DFT results

According to LDA, a (10-10) slab of hexagonal ZrSiC₂ [P6₃mc, #186] (8.5 Å thick film) has a theoretical band-gap energy of 0.21 eV.
At the r²SCAN level, a thin (0001)-oriented layer of Au₃La (≈7-Å-thick layer) shows a theoretical band-gap energy of 0.00 eV.
At the r2SCAN+SOC level, Ta3Nb4VC6N2 [Cm] shows a theoretical band-gap energy of 0.00 eV.
At the HSE06@PBE level, a (11-20) slab of rhombohedral SnGeSTe [R3m, #160] (6.2 Å thick film) shows a theoretical band-gap energy of 0.77 eV.
At the LDA level, a (1 1 0) slab of α-Sn (11.8-Å-thick slab passivated with hydrogen) shows a theoretical band-gap energy of 0.33 eV. When bulk Sn (Fd-3m) is measured, the band gap is 0 eV (at an unstated temperature).
According to GW (G0W0 from PBE), ScInAl2N4 [Pm] has a theoretical band-gap energy of 3.08 eV.
According to HSE06@PBE, orthorhombic MgSiN₂ [Pna2₁, #33] has a theoretical band-gap energy of 5.35 eV. Experimentally, it has a band gap of 5.6 eV (wurtzite-type superstructure, orthorhombic, powder, X-ray absorption and emission spectroscopy).
According to optB86b-vdW, a (1 1 0) slab of Mo (13.4 Å thick film) has a theoretical band-gap energy of 0.00 eV. As measured, bulk Mo (Im-3m) has a band gap of 0 eV (a metal, no gap).